{"compound": "Au2CuIn3Sn6", "space_group": "P3m1", "system": "-0.8% equibiaxial strain in (0001)", "method": "GGA-PBEsol", "cell volume per atom [Å^3/atom]": 24.2}
{"compound": "MgO3Sn", "space_group": "R3m", "system": "+1% equibiaxial strain in (0001)", "method": "optB88-vdW", "cell volume per atom [Å^3/atom]": 14.0}
{"compound": "ordered Ge0.5Si2.5N4", "space_group": "Pm", "system": "under uniaxial strain of +2% in the [010] direction", "method": "PET-OMat-S (machine-learned potential)", "cell volume per atom [Å^3/atom]": 11.1}
{"compound": "R-phase BiFeO3", "system": "P = 10 GPa", "method": "GGA-PBE", "cell volume per atom [Å^3/atom]": 11.7, "observed": "BiFeO3 (R3c) at ambient pressure: volume 12.48 Å³/atom (diffraction)"}
{"compound": "V5B2Si", "space_group": "I4/mcm", "system": "-2% biaxial strain in the (001) plane", "method": "r²SCAN", "cell volume per atom [Å^3/atom]": 10.8, "observed": "unstrained V5B2Si (I4/mcm): volume 11.38 Å³/atom (diffraction)"}
{"compound": "Sb2Zn3", "space_group": "P4_2/nmc", "method": "LDA", "cell volume per atom [Å^3/atom]": 23.5}
{"compound": "ordered In0.4Ga0.6P", "space_group": "C2", "method": "SevenNet-l3i5 (machine-learned potential)", "cell volume per atom [Å^3/atom]": 22.9}
{"compound": "α-quartz O2Si", "system": "-1.6% equibiaxial strain in (0001)", "method": "LDA", "cell volume per atom [Å^3/atom]": 11.8, "observed": "unstrained O2Si (P3221): volume 12.56 Å³/atom (298 K, diffraction)"}
{"compound": "HfTiGeSi3", "space_group": "C2", "method": "PET-MAD-S 1.6 (machine-learned potential)", "cell volume per atom [Å^3/atom]": 15.5}
{"compound": "Co3NiSi8", "space_group": "Cmmm", "system": "-3% equibiaxial strain in (001)", "method": "MACE-MPA-0 (machine-learned potential)", "cell volume per atom [Å^3/atom]": 12.6}
{"compound": "CuPt-ordered InP0.5As0.5", "system": "under uniaxial strain of +0.5% in the [0001] direction", "method": "PBE+D3(BJ)", "cell volume per atom [Å^3/atom]": 27.4}
{"compound": "BaO6SrZr2", "space_group": "Amm2", "method": "rigid-ion Morse (force field)", "remark": "doubtful", "cell volume per atom [Å^3/atom]": 14.6}
{"compound": "Fe2MnNi3", "space_group": "P2/m", "system": "-1.5% equibiaxial strain in (001)", "method": "GGA-PBEsol", "cell volume per atom [Å^3/atom]": 10.5}
{"compound": "Mg2Si", "space_group": "Fm-3m", "method": "GGA-PBE", "cell volume per atom [Å^3/atom]": 21.4, "observed": "volume 21.22 Å³/atom (diffraction)"}
{"compound": "Mn4Si6Zr3", "space_group": "I4/mmm", "method": "GGA-PBE", "cell volume per atom [Å^3/atom]": 15.2, "observed": "Mn4Si6Zr3 (P42/mbc): volume 14.41 Å³/atom (diffraction)"}
{"compound": "C6HfNbTi4", "space_group": "P3m1", "method": "PET-MAD-S 1.6 (machine-learned potential)", "cell volume per atom [Å^3/atom]": 10.8}